First-principles data

Q: What does rigid-ion Morse (force field) give for ordered Sn0.5Ge0.5O2 (P2, #3)?
A: The volume is 18 Å³/atom.

Task: estimate the DFT-PBEsol result for ordered Zr0.5Ti0.5N (R-3m, #166).
Answer: volume 11 Å³/atom

Q: What does DFT-PBEsol give for normal spinel magnesium gallate?
A: The volume is 11 Å³/atom.

Task: estimate the revPBE result for alpha-lithium aluminate.
Answer: volume 8 Å³/atom
In experiments on LiAlO2 (P41212), the volume is 10.43 Å³/atom (345 K, diffraction).

Task: estimate the PET-OMAD-S (machine-learned potential) result for WTiS4 (Imma).
Answer: volume 17 Å³/atom

Task: estimate the SevenNet-0 (machine-learned potential) result for In6SbAs4P (Cm, #8).
Answer: volume 30 Å³/atom

Task: estimate the Stillinger-Weber (force field) result for ordered Hg0.25Zn0.75S (Cm, #8).
Answer: volume 21 Å³/atom

Task: estimate the SevenNet-0 (machine-learned potential) result for hafnium silicate (Fmmm, #69).
Answer: volume 24 Å³/atom
In experiments on HfSiO4 (I41/amd), the volume is 10.73 Å³/atom (diffraction).

Task: estimate the WC result for InGa3Al2N6 (Cm, #8).
Answer: volume 12 Å³/atom

Q: What does DFT-PBE give for InGaS3 (Cm, #8)?
A: The volume is 25 Å³/atom.

Q: What does DFT (LDA) give for ordered Zn0.75Cd0.25S (P-43m, #215)?
A: The volume is 20 Å³/atom.

Task: estimate the DFT-PBEsol result for Ag2InN2I (I-4m2, #119).
Answer: volume 17 Å³/atom